Computed values

RPBE predicts that D022 Al₃Hf (D0_22 structure) (remark: not checked against measurements) has an EPC constant λ of 0.216, an a-axis transport EPC constant of 0.229, a transport electron-phonon coupling constant λ_tr along c of 0.211 and a logarithmically averaged phonon energy ħω_log of 22.3 meV. r2SCAN + SOC gives hexagonal palladium silicide (remark: not checked against measurements; the phonons aren't converged) an EPC constant λ of 0.366, an a-axis transport EPC constant of 0.394, a transport electron-phonon coupling constant λ_tr along c of 0.435 and a logarithmically averaged phonon energy ħω_log of 9.03 meV. RPBE gives Ca1 Co2 Si2 (space group I4/mmm) (remark: not checked against measurements) an EPC constant λ of 0.176, an a-axis transport EPC constant of 0.180, a transport electron-phonon coupling constant λ_tr along c of 0.191 and a logarithmically averaged phonon energy ħω_log of 25.3 meV. r2SCAN + SOC gives LiPd (space group P-6m2) (remark: not checked against measurements) an EPC constant λ of 0.113, an a-axis transport EPC constant of 0.0990, a transport electron-phonon coupling constant λ_tr along c of 0.105 and a logarithmically averaged phonon energy ħω_log of 16.5 meV. r2SCAN gives L12 PdCu3 (space group Pm-3m) (remark: not checked against measurements) an EPC constant λ of 0.130, a transport EPC constant λ_tr of 0.129 and a logarithmically averaged phonon energy ħω_log of 16.0 meV. PBEsol gives Ga1 Li2 Pd1 (space group F-43m) (remark: not checked against measurements) an EPC constant λ of 0.404, a transport EPC constant λ_tr of 0.420 and a logarithmically averaged phonon energy ħω_log of 14.5 meV. Experimentally, NbB2 (P6/mmm) has an electron–phonon coupling constant of 0.36 (polycrystal, by McMillan's formula, McMillan formula from calorimetric Tc and Debye temperature). r2SCAN predicts that AlB2-type niobium diboride (remark: not checked against measurements) has an EPC constant λ of 0.810, an a-axis transport EPC constant of 0.771, a transport electron-phonon coupling constant λ_tr along c of 0.822 and a logarithmically averaged phonon energy ħω_log of 29.9 meV. PBEsol gives Ni3 Sn1 (space group P6₃/mmc) (remark: not checked against measurements) an EPC constant λ of 0.148, an a-axis transport EPC constant of 0.156, a transport electron-phonon coupling constant λ_tr along c of 0.155 and a logarithmically averaged phonon energy ħω_log of 18.1 meV. r2SCAN gives β-zirconium monosilicide (remark: not checked against measurements) an EPC constant λ of 0.169, an a-axis transport EPC constant of 0.163, a b-axis transport EPC constant of 0.171, a transport electron-phonon coupling constant λ_tr along c of 0.169 and a logarithmically averaged phonon energy ħω_log of 25.3 meV. PBEsol gives Ca1 Ge2 Ni2 (space group I4/mmm) (remark: not checked against measurements) an EPC constant λ of 0.410, an a-axis transport EPC constant of 0.486, a transport electron-phonon coupling constant λ_tr along c of 0.388 and a logarithmically averaged phonon energy ħω_log of 12.8 meV. PBEsol predicts that full-Heusler ScNi₂In (remark: not checked against measurements) has an EPC constant λ of 0.318, a transport EPC constant λ_tr of 0.352 and a logarithmically averaged phonon energy ħω_log of 13.3 meV. PBEsol predicts that Heusler LiAg₂In (remark: not checked against measurements) has an EPC constant λ of 0.403, a transport EPC constant λ_tr of 0.409 and a logarithmically averaged phonon energy ħω_log of 7.37 meV. r2SCAN predicts that Cu₂Cd Laves phase (space group P6₃/mmc) (remark: not checked against measurements) has an EPC constant λ of 0.288, an a-axis transport EPC constant of 0.287, a transport electron-phonon coupling constant λ_tr along c of 0.295 and a logarithmically averaged phonon energy ħω_log of 12.0 meV. r2SCAN gives NaTl-type LiZn (remark: not checked against measurements) an EPC constant λ of 0.444, a transport EPC constant λ_tr of 0.435 and a logarithmically averaged phonon energy ħω_log of 16.8 meV. PBEsol predicts that TiB (space group Pnma) (remark: not checked against measurements) has an EPC constant λ of 0.270, an a-axis transport EPC constant of 0.279, a b-axis transport EPC constant of 0.336, a transport electron-phonon coupling constant λ_tr along c of 0.290 and a logarithmically averaged phonon energy ħω_log of 38.5 meV. PBEsol predicts that Au2 Nb1 (space group P6/mmm) (remark: not checked against measurements; the phonons aren't converged; the lattice has imaginary phonons at 295 K in one or more functionals) has an EPC constant λ of 0.242, an a-axis transport EPC constant of 0.209, a transport electron-phonon coupling constant λ_tr along c of 0.481 and a logarithmically averaged phonon energy ħω_log of 15.6 meV. RPBE predicts that WC-type molybdenum phosphide (remark: not checked against measurements) has an EPC constant λ of 0.273, an a-axis transport EPC constant of 0.313, a transport electron-phonon coupling constant λ_tr along c of 0.340 and a logarithmically averaged phonon energy ħω_log of 27.5 meV.